DFT results

With PBEsol, we obtain for cobalt ruthenium antimonide (CoRu₂Sb) in Fm3̄m (+1% biaxial strain in the (111) plane) an average volume per atom of 14.4 A^3/atom.
With vdW-DF3-opt1, we obtain for nevskite (BiSe) in P-3m1 (+1.5% uniaxial strain along [1-100]) an average volume per atom of 29.4 A^3/atom. In experiments on unstrained BiSe (Fm-3m), the volume is 26.87 Å³/atom (diffraction).
With PET-OMat-S (machine-learned potential), we obtain for lanthanum bismuth oxide (La₂BiO₂) in I4/mmm an average volume per atom of 23.9 A^3/atom.
With PBEsol, we obtain for intermetallic V₆AgAu in Pm3̄ an average volume per atom of 13.9 A^3/atom.
With PET-OMat-S (machine-learned potential), we obtain for calcium gallium oxide (Ca₂Ga₂O₅) in Ima2 (+2% biaxial strain in the (001) plane) an average volume per atom of 12.9 A^3/atom.
With r2SCAN, we obtain for ordered Ge₁.₂₅Si₁.₇₅C in Pm an average volume per atom of 15.6 A^3/atom.
Calculations on NiCuAl4 in P3m1 (-2% biaxial strain in the (10-10) plane) with r2SCAN yield an average volume per atom of 13.5 A^3/atom.
With rMS-RPBEl, we obtain for magnesium lanthanum tantalum oxide (Mg₂LaTaO₆) in R3̄ (at 10 GPa) an average volume per atom of 12.4 A^3/atom.
Calculations on mercury telluride (HgTe) in P6₃/mmc with optPBE-vdW yield an average volume per atom of 37.7 A^3/atom. Experiment gives HgTe (F-43m) a volume of 33.50 Å³/atom (diffraction).
Calculations on Co2Al2Si in P-3m1 with PBEsol yield an average volume per atom of 12.6 A^3/atom.
With GFN1-xTB (tight binding), we obtain for tantalum molybdenum selenide (TaMo₄Se₁₀) in P1 (at 4.5 GPa) an average volume per atom of 18.1 A^3/atom.
Calculations on A15 Nb3Si in Pm-3n (-2.25% biaxial strain in the (001) plane) with PET-OMat-S (machine-learned potential) yield an average volume per atom of 16.5 A^3/atom. When unstrained Nb3Si (Pm-3m) is measured, the volume is 18.79 Å³/atom (diffraction).
With PBEsol, we obtain for intermetallic Mo₂WCo₅Ni₄ in Pmm2 (at 6 GPa) an average volume per atom of 11.1 A^3/atom.
With PET-MAD-S 1.6 (machine-learned potential), we obtain for Cd₃Sn₃S₄Se₂ in C2/m an average volume per atom of 23.3 A^3/atom.
With MACE-MPA-0+D3(BJ) (machine-learned potential), we obtain for In₄TeSeS₂ in P1 (Cm order with 60% unlike pairs) an average volume per atom of 29.6 A^3/atom.
With PBEsol, we obtain for Pb₂Cd₃SeTe₄ in I4mm an average volume per atom of 28.8 A^3/atom.
With r²SCAN+rVV10, we obtain for WIr2 in C2/m an average volume per atom of 14.6 A^3/atom.
Calculations on HfTaW₆S₁₂Se₄ in Imm2 with rVV10 yield an average volume per atom of 19.8 A^3/atom.
Calculations on zirconium tantalum sulfide (Zr₂TaS₆) in C2/m with rVV10 yield an average volume per atom of 21.9 A^3/atom.
With PBEsol, we obtain for intermetallic MoWCo₄Ni₂ in Cmmm (-1.2% biaxial strain in the (010) plane) an average volume per atom of 11.2 A^3/atom.
Calculations on Ge2STe in R3m (-0.75% biaxial strain in the (0001) plane) with MACE-MPA-0 (machine-learned potential) (remark: doubtful: it relaxed to a cell whose proportions differ from the given one's by over 8%) yield an average volume per atom of 24.8 A^3/atom.
Calculations on C6H10O6 in C2 (at 6 GPa) with r²SCAN+D3(BJ) yield an average volume per atom of 7.2 A^3/atom.
With MACE-MPA-0 (machine-learned potential), we obtain for intermetallic TiCo₃Al₂ in P4/mmm an average volume per atom of 12.2 A^3/atom.
Calculations on Ge₄SOTe₂ in Fmm2 with PBEsol yield an average volume per atom of 25.3 A^3/atom.
Calculations on Mn4Ni in I4/m with PBEsol yield an average volume per atom of 10.3 A^3/atom.
Calculations on Mg2Zn3Se2O3 in P1 with PBEsol yield an average volume per atom of 15.6 A^3/atom.
Calculations on ordered Al₀.₅Ga₀.₅Te in Cm with r²SCAN+D3(BJ) yield an average volume per atom of 30.9 A^3/atom.
With r2SCAN, we obtain for β-MoGe2 in I4/mmm (+1.2% biaxial strain in the (100) plane) an average volume per atom of 15.3 A^3/atom. Experimentally, unstrained MoGe2 (Pnma) has a volume of 15.65 Å³/atom (diffraction).
Calculations on TaNb3As2P2 in Cm with PBEsol yield an average volume per atom of 16.3 A^3/atom.
Calculations on cesium rubidium palladium silicide (CsRbPdSi₂) in P3m1 with HSE06 yield an average volume per atom of 43.8 A^3/atom.
Calculations on scandium telluride (ScTe₂) in Immm (+0.5% uniaxial strain along [010]) with PBEsol yield an average volume per atom of 26.0 A^3/atom.
With r2SCAN, we obtain for magnesium lead tin telluride (MgPb₃SnTe₅) in R3m (R3m order with 21% unlike pairs) an average volume per atom of 32.7 A^3/atom.